Calculated properties

When ScIn2AlO6 (R3) is calculated with vdW-DF-C09 (remark: without LO-TO splitting), the highest zone-center phonon frequency is 631 cm⁻¹. When InTe (Fm-3m) (at 2 GPa) is calculated with PBEsol (remark: without LO-TO splitting), the highest zone-center phonon frequency is 100 cm⁻¹. When NbSiC2 (P-4m2) is calculated with PET-OMat-S (machine-learned potential) (remark: without LO-TO splitting), the highest zone-center phonon frequency is 701 cm⁻¹. When Ag3SI (R3) is calculated with r²SCAN (remark: without LO-TO splitting), the highest zone-center phonon frequency is 247 cm⁻¹. We ran PET-OMat-S (machine-learned potential) on WN2 (P63/mmc) (remark: without LO-TO splitting) and found that its highest zone-center phonon frequency is 1078 cm⁻¹. We ran MACE-MPA-0 (machine-learned potential) on WSiGe (P3212) ([0001] axis strained uniaxially by +0.75%) (remark: without LO-TO splitting) and found that its highest zone-center phonon frequency is 319 cm⁻¹. When MgZnSe2 (P3m1) is calculated with SevenNet-l3i5+D3(BJ) (machine-learned potential) (remark: without LO-TO splitting), the highest zone-center phonon frequency is 290 cm⁻¹. We ran PET-MAD-S 1.6 (machine-learned potential) on GeBi2Te4 (I-4m2) (remark: without LO-TO splitting) and found that its highest zone-center phonon frequency is 111 cm⁻¹. In experiments on GeBi2Te4 (R-3m), the highest zone-centre phonon is 152 cm⁻¹ (single crystal, 300 K, Raman scattering).